Formula, Symmetry, Case, Method, Remark, Result, lab value
Ga₃AlSbAs₃, "Pmm2, No. 25", -, MVS, -, computed lowest direct band-gap energy E_dir 1.575 eV, -
CuIn₄P₄Se, "R3m, No. 160", -, r2SCAN+SOC, doubtful: it includes the strain energy of another functional's geometry, heat of formation -0.32 eV per atom, -
CdZn₃Se₄ (cadmium zinc selenide), "P4̄m2, No. 115", -, DD-r2SCANH, -, computed lowest direct band-gap energy E_dir 2.364 eV, "CdZn3Se4 (alloy, F-43m): band gap = 2.46 eV (film, 15 K, photoluminescence)"
MoSi2-type Au₂Al, "I4/mmm, No. 139", -0.5% biaxial strain in the (001) plane, HSE06, without LO-TO splitting, highest Γ-point phonon frequency 198 1/cm, -
MgZnO2, R3m, -1.5% biaxial strain in the (0001) plane, PBEsol, -, lattice strain Δd/d0 of the (0001) planes 1.135 %, -
Sn₆SSe₃Te₂, "Pmm2, No. 25", -, MS2, doubtful: it includes the strain energy of another functional's geometry, heat of formation -0.33 eV per atom, -
Si2CGe, P-4m2, at 10 GPa, vdW-DF-cx, -, computed Eg 0.00 eV, -
NaMgCuF6, P312, -, TASK, -, magnetic moment per atom 0.22 μ_B/atom, -
TiHfIr2, P4/mmm, on the lattice of ScHfIr2, HSE06, -, computed Eg 0.00 eV, -
LaPtGe₂Sn, "I4mm, No. 107", -, HSE06, -, D(E) averaged from about 0.2 eV below to about 0.2 eV above EF 0.232 states/eV per atom; G_VRH 32.67 GPa; aggregate Young's modulus Y (VRH) 88.10 GPa; elastic stiffness constant C11 142.2 GPa; elastic stiffness constant C12 90.10 GPa; elastic stiffness constant C13 64.60 GPa, -
YTlSnI₆ (yttrium thallium tin iodide), "P312, No. 149", on the lattice of YTlGeI6, PBE0, -, computed lowest direct band-gap energy E_dir 4.078 eV, -
K₃Cd₂Cl₇ (potassium cadmium chloride), "I4/mmm, No. 139", -, HSE06, without LO-TO splitting, highest Γ-point phonon frequency 245 1/cm, -
CaMgPt₂Al intermetallic, "I4̄m2, No. 119", -, optPBE-vdW, -, cell volume per atom 20.0 Å3/atom, -
MgZnHg₄Se₄Te₂, "Cm, No. 8", at 4 GPa, r2SCAN, -, cell volume per atom 27.6 Å3/atom, -
ReFeB₂ (rhenium iron boride), "Amm2, No. 38", -, MS-B86bl, -, heat of formation -0.20 eV per atom, -
PdAuNiSn₂ intermetallic, "P3m1, No. 156", -, HSE06, -, computed Eg 0.00 eV, -
B2 PdCu, "Pm3̄m, No. 221", -, r2SCAN, -, heat of formation -0.13 eV per atom, "formation enthalpy = -25.3 kJ/mol, or -0.131 eV/atom"
In₃Al₂P₃As₂, "R3m, No. 160", -, PBEsol, -, computed lowest direct band-gap energy E_dir 0.634 eV, -
Zr₂V₃Ir intermetallic, "R3̄m, No. 166", -, SevenNet-l3i5 (machine-learned potential), -, heat of formation -0.38 eV per atom, -
Ta2InAl, I-4m2, -, HISS+SOC, -, computed Eg 0.00 eV, -
LuBiO₃ (lutetium bismuth oxide), "R3c, No. 161", -, rVV10, -, heat of formation -2.56 eV per atom, -
Zn₅S₃SeTe, "R3m, No. 160", -, PBEsol, -, G_VRH 30.14 GPa; aggregate Young's modulus Y (VRH) 78.71 GPa; elastic stiffness constant C11 110.5 GPa; elastic stiffness constant C12 49.22 GPa; elastic stiffness constant C13 39.80 GPa, -
Nb2B, R-3m, on the lattice of Zr2B, r2SCAN, -, mean nearest-neighbour distance 2.496 Å; average distance from the Nb site to its first coordination shell 2.997 Å, -
MnAl₂ intermetallic, "P4/mmm, No. 123", -, r2SCAN-L, -, magnetic moment per atom 0.49 μ_B/atom, -
CsK₂Ag₃Sb₂ (cesium potassium silver antimonide), "R3̄m, No. 166", -, r2SCAN-L, -, computed Eg 1.31 eV, -
SrGaB₂S₃O₃, "P1, No. 1", -, TM, doubtful: it includes the strain energy of another functional's geometry, alloy formation enthalpy from the R3̄ parent compounds SrGaB₂O₆ and SrGaB₂S₆ -49.90 meV per atom, -
Ag2Se3Mo3O16, C2, -, r2SCAN, doubtful, CBM effective mass 8.23 m_0, -
Te₄AsP₃Se₂, "Cm, No. 8", -, RPA@r2SCAN, -, heat of formation 0.10 eV per atom, -
β-molybdenum digermanide, "I4/mmm, No. 139", -3.6% uniaxial strain along [100], r2SCAN, -, lattice constant c 8.249 Å; volumetric mass density 9.052 g/cm³; mean nearest-neighbour distance 2.668 Å; d_min(Ge–first shell) 2.666 Å; longest Ge bond length in the first coordination shell 2.792 Å; average lateral strain 0.861 %, "unstrained MoGe2 (β, I4/mmm): a = 3.313, c = 8.195 Å (X-ray diffraction); unstrained MoGe2 (β, MoSi2 type, I4/mmm): density = 8.91 g/cm³ (calculated from X-ray cell)"
Mg₂Cd₅Te₇ (magnesium cadmium telluride), "Imm2, No. 44", -, PET-OMat-S (machine-learned potential), -, cell volume per atom 35.8 Å3/atom, -
Sr2ZnO2I2, C2/m, -, PBEsol, -, cell volume per atom 23.9 Å3/atom, -
HgPbS₂ (mercury lead sulfide), "P4̄m2, No. 115", -, LDA, -, cell volume per atom 29.4 Å3/atom, -